We ran DFT-PBEsol on AsBaCu in P6₃/mmc and found that its a-axis lattice constant is 4.287 Å, its lattice constant c is 9.129 Å, its density ρ is 6.304 g/cm^3 and its mean nearest-neighbor separation is 2.772 Å. When AsBaCu (P63/mmc) is measured, a = 4.372 Å (X-ray diffraction).
When K₂PtSe₂ in Immm is calculated with DFT-r2SCAN, the average volume per atom is 27 Å³ per atom.
When ordered YTe₀.₅Se₀.₅ in R3m (uniaxial strain ∥ [11-20]: -0.75%) is calculated with DFT (LDA), the electronic density of states near the Fermi level (within about 0.2 eV) is 0.208 states/eV per atom.
When AlCu₅ in F-43m is calculated with DFT-r2SCAN, the average volume per atom is 12 Å³ per atom.
When IrLiMgSn in F-43m is calculated with DFT-PBEsol (remark: without LO-TO splitting), the highest optical phonon frequency at Γ is 364 1/cm.
When Al2B3N5 in R3m (-2.25% biaxial strain in the (0001) plane, other dimensions held) is calculated with DFT-PBEsol, the strain energy is 17.32 meV/atom and the mean in-plane normal stress in the tension-positive convention is -16.91 GPa.
When Cs₂Pb₂Se₄Sr in C2/m is calculated with optPBE-vdW, the me* is 0.38 m₀.
When Cu₃O₄U in I4/mmm is calculated with r²SCAN+SOC (remark: doubtful), the electronic density of states near the Fermi level (within about 0.2 eV) is 0.180 states/eV per atom.